Calculated properties

Formula & Space group & System & Functional & Remark & Result & experiment \\
\hline
diamond-cubic Ge & Fd-3m & at 3 GPa & r2SCAN & - & direction-averaged lattice contribution to the thermal conductivity at 300 K 67.72 W/m·K; mean phonon thermal conductivity κ$_{ph}$ at 300 K, excluding phonon-isotope scattering 76.94 W/m·K & Ge (diamond, Fd-3m) at ambient pressure: thermal conductivity = 0.6 W/(cm K) \\
alpha-Ti & P63/mmc & -1% uniaxial strain along [11-20] & r2SCAN & - & density of states within about 0.2 eV of the Fermi energy 0.937 states/eV per atom; average electron speed at the Fermi level 3.093 10⁵ m/s; elastic strain energy 0.835 meV atom⁻¹; tension-positive uniaxial stress -1.446 GPa & - \\
Au$_3$Cu & P4/mmm & - & SevenNet-l3i5 (machine-learned potential) & - & enthalpy of formation 0.0 eV/atom & Au3Cu (phase not stated): formation enthalpy = -16.1 kJ/mol (298 K) \\
Pb$_4$S$_2$SeTe & I$\bar{4}$2m & - & vdW-DF3-opt2 & doubtful: the gap is so narrow that the bands may be crossed or inverted & calculated E$_{gap}$ 0.1 eV & - \\
Ba3SiO5 & P-43m & - & r2SCAN & - & enthalpy of formation -3.1 eV/atom & - \\
cubic GaN & - & +3% [110]/[001] shear strain & PBEsol+D3(BJ) & - & elastic strain energy 4.850 meV atom⁻¹; shear stress σ$_s$ 4.630 GPa & - \\
PtZn2 & P-3m1 & - & PBEsol+SOC & - & frequency of the lowest Γ-point optical mode (negative values denote imaginary frequencies) 82.04 cm-1 & - \\
ZrMo2O8 & Pmn21 & +2% uniaxial strain along [010] & r2SCAN & - & first-shell Zr bond distance (max.) 2.113 Å; mean ε$_{trans}$ -0.495 % & - \\
alpha-GeSe & - & -1% equibiaxial strain in (001) & LDA & - & calculated min. direct gap 0.791 eV & unstrained GeSe (Pnma): smallest direct gap = 1.15 eV (single crystal, room-temperature absorption) \\
CoNiCuAl$_3$ & P3m1 & - & SevenNet-0 (machine-learned potential) & - & frequency of the lowest Γ-point optical mode (negative values denote imaginary frequencies) 73.90 cm-1 & - \\
HfPdAl$_2$ & P4/mmm & cell parameters taken from HfPdGa$_2$ & PBEsol & - & frequency of the lowest Γ-point optical mode (negative values denote imaginary frequencies) 115.1 cm-1; 300 K lattice-scattering resistivity in the basal plane 12.20 micro-ohm cm; phonon-limited resistivity along the c axis at 300 K 14.17 micro-ohm cm; dimensionless electron–phonon coupling λ$_{el}$-ph 0.308; mean free path l$_e$ of conduction electrons at 300 K 9.934 nm & - \\
Mo$_2$Rh & Fd$\bar{3}$m & - & HSE06 & - & enthalpy of formation 0.2 eV/atom & - \\
SbO$_2$F & Cc & - & rVV10 & - & calculated min. direct gap 1.336 eV & - \\
PbSnTe$_2$ & R3m & -2.4% uniaxial strain parallel to [1$\bar{1}$00] & HSE06 & - & atomic volume 35 Å³ per atom & - \\
CdGe$_2$I$_6$ & C2/m & - & vdW-DF-C09 & - & calculated E$_{gap}$ 1.9 eV & - \\
GaAl$_3$As$_4$ & P$\bar{4}$3m & +3% biaxial strain parallel to (001), zero out-of-plane strain & optB86b-vdW & - & calculated min. direct gap 0.885 eV & unstrained Ga0.25Al0.75As (alloy, F-43m): smallest direct gap = 2.42 eV (300 K, Schottky barrier photoresponse) \\
Heusler NbRu$_2$Al & - & -0.8% uniaxial strain parallel to [001] & r2SCAN+SOC & - & density of states within about 0.2 eV of the Fermi energy 0.046 states/eV per atom; elastic strain energy 1.070 meV atom⁻¹; tension-positive uniaxial stress -2.956 GPa & - \\
Li$_3$RhO$_4$ & Cmmm & +2% equibiaxial strain in (010) & TASK & - & magnetization M 0.0 μ_B/atom & - \\
TiNbMo$_2$O$_6$ & R3 & - & SOGGA & - & density of states within about 0.2 eV of the Fermi energy 0.646 states/eV per atom; spin polarization P close to the Fermi level -24.39 %; maximum local spin moment 1.066 μB & - \\
InGa$_5$P$_5$Sb & P3m1 & - & HSE06 & - & atomic volume 23 Å³ per atom & - \\
La$_3$YB$_4$S$_{12}$ & Pm & - & PBEsol & - & frequency of the lowest Γ-point optical mode (negative values denote imaginary frequencies) 25.97 cm-1; mean electronic dielectric constant ε$_∞$ 6.432; direction-averaged n(0) 2.536 & - \\
ZrSn2Se6 & R-3 & on the lattice of TiSn2Se6 & rVV10 & - & frequency of the lowest Γ-point optical mode (negative values denote imaginary frequencies) 11.38 cm-1 & - \\
Cs$_4$KF$_5$ & I4 & - & r2SCAN-L & - & atomic volume 25 Å³ per atom & - \\
CoCuAl$_4$ & R$\bar{3}$m & - & r2SCAN & - & calculated E$_{gap}$ 0.0 eV & - \\